DFT results

[LDA] NiAs-type CrTe: density of states within about 0.2 eV of the Fermi level = 0.642 states/eV per atom, mean Fermi velocity = 3.573 10⁵ m/s, spin polarisation near the Fermi level = 35.14 %, largest spin moment on one atom = 3.269 μB; vs measured: ordered moment 2.45 μB (NiAs type, for Cr)
[LAK] Nb2 S2 Se1 Te1 in No. 156, on the lattice of Mo2S2SeTe: density of states within about 0.2 eV of the Fermi level = 1.008 states/eV per atom
[LDA] WC-type NbN, +1% uniaxial strain along [0001], other dimensions held: density of states within about 0.2 eV of the Fermi level = 0.117 states/eV per atom, energy relative to the unstrained cell = 2.685 meV/atom, uniaxial stress, positive in tension = 8.171 GPa
[r²SCAN] perovskite SrMoO3 in No. 221: density of states within about 0.2 eV of the Fermi level = 0.362 states/eV per atom, shear modulus (Hill average) = 89.56 GPa, Young's modulus (Hill average) = 233.8 GPa, elastic constant C11 = 372.0 GPa, elastic constant C12 = 114.6 GPa, elastic constant C44 = 70.02 GPa; vs measured: shear modulus 70 GPa (cubic perovskite)
[GGA-PBEsol] Re3 S4 Se2, two-dimensional crystal: density of states within about 0.2 eV of the Fermi level = 0.424 states/eV per atom
[GGA-PBEsol] Al1 Au2 Sn1 in No. 187, -0.75% uniaxial strain along [0001]: density of states within about 0.2 eV of the Fermi level = 0.285 states/eV per atom, mean Fermi velocity = 10.76 10⁵ m/s
[GGA-PBEsol] C3 Ge2 Si5 in No. 160, at 10 GPa (remark: doubtful: the k-mesh, or the interpolation on it, may be too coarse): density of states within about 0.2 eV of the Fermi level = 0.197 states/eV per atom
[GGA-PBE] Cl2 P2 Sb1 V1 in No. 187: density of states within about 0.2 eV of the Fermi level = 0.505 states/eV per atom, spin polarisation near the Fermi level = -3.67 %
[GGA-PBEsol] Ru: density of states within about 0.2 eV of the Fermi level = 0.789 states/eV per atom, shear modulus (Hill average) = 221.0 GPa, Young's modulus (Hill average) = 547.5 GPa, elastic constant C11 = 635.0 GPa, elastic constant C12 = 198.9 GPa, elastic constant C13 = 189.9 GPa; vs measured: shear modulus 172.6 GPa, Young's modulus 432 GPa (hcp), C11 564 GPa (single crystal, 295 K, picosecond acoustics), C12 188 GPa (hexagonal, single crystal, 298 K), C13 168.2 GPa (hcp)
[r²SCAN] Pd2SnGe in Pmn21: density of states within about 0.2 eV of the Fermi level = 0.234 states/eV per atom
[r²SCAN] Ge2 Ta1 in No. 139: density of states within about 0.2 eV of the Fermi level = 0.259 states/eV per atom, mean Fermi velocity = 8.459 10⁵ m/s
[GGA-PBEsol] Al1 Bi2 In1 in No. 160 (remark: doubtful): density of states within about 0.2 eV of the Fermi level = 0.043 states/eV per atom
[GGA-PBEsol] La1 Zn2 in No. 74, -0.8% biaxial strain in the (001) plane: density of states within about 0.2 eV of the Fermi level = 0.837 states/eV per atom, energy relative to the unstrained cell = 0.870 meV/atom, mean in-plane stress, positive in tension = -0.639 GPa
[r²SCAN] Ge3 Ni4 Si1 in No. 6, +2% biaxial strain in the (001) plane: density of states within about 0.2 eV of the Fermi level = 0.272 states/eV per atom, energy relative to the unstrained cell = 7.815 meV/atom, mean in-plane stress, positive in tension = 4.712 GPa
[LAK] Fe2 Ga1 Pb1 Pr1 in No. 107 (remark: not the ground state; 4f moments left out): density of states within about 0.2 eV of the Fermi level = 0.551 states/eV per atom, spin polarisation near the Fermi level = -9.42 %, largest spin moment on one atom = 2.824 μB
[GGA-PBE] Ge1 Si1 in No. 119: density of states within about 0.2 eV of the Fermi level = 0.371 states/eV per atom, mean Fermi velocity = 13.06 10⁵ m/s
[LDA] Ge1 N2 Zn1 in No. 46: density of states within about 0.2 eV of the Fermi level = 0.034 states/eV per atom
[GGA-PBEsol] BaCaV2O6 in P-6m2 (remark: doubtful): density of states within about 0.2 eV of the Fermi level = 0.477 states/eV per atom, spin polarisation near the Fermi level = 78.20 %
[LDA] Cu1 Ga4 Ru1 in No. 47: density of states within about 0.2 eV of the Fermi level = 0.351 states/eV per atom
[GGA-PBEsol] Ge1 Hf2 Si3 Zr2 in No. 6, +2.4% biaxial strain in the (001) plane, other dimensions held: density of states within about 0.2 eV of the Fermi level = 0.283 states/eV per atom, energy relative to the unstrained cell = 21.00 meV/atom, mean in-plane stress, positive in tension = 7.781 GPa
[GGA-PBEsol] Ag1 In1 Sn2 in No. 187, -2% uniaxial strain along [11-20] (remark: doubtful): density of states within about 0.2 eV of the Fermi level = 0.440 states/eV per atom, energy relative to the unstrained cell = 0.585 meV/atom
[PW91] Sc1 Ta1 V1 Zr1 in No. 25, +0.75% biaxial strain in the (001) plane: density of states within about 0.2 eV of the Fermi level = 1.087 states/eV per atom, mean Fermi velocity = 3.129 10⁵ m/s
[LDA] Co3GeSnS2 in R-3m, -1.5% biaxial strain in the (0001) plane: density of states within about 0.2 eV of the Fermi level = 0.626 states/eV per atom
[GGA-PBEsol] Ni2 Pt1 in No. 12: density of states within about 0.2 eV of the Fermi level = 1.608 states/eV per atom, spin polarisation near the Fermi level = -73.83 %, largest spin moment on one atom = 0.795 μB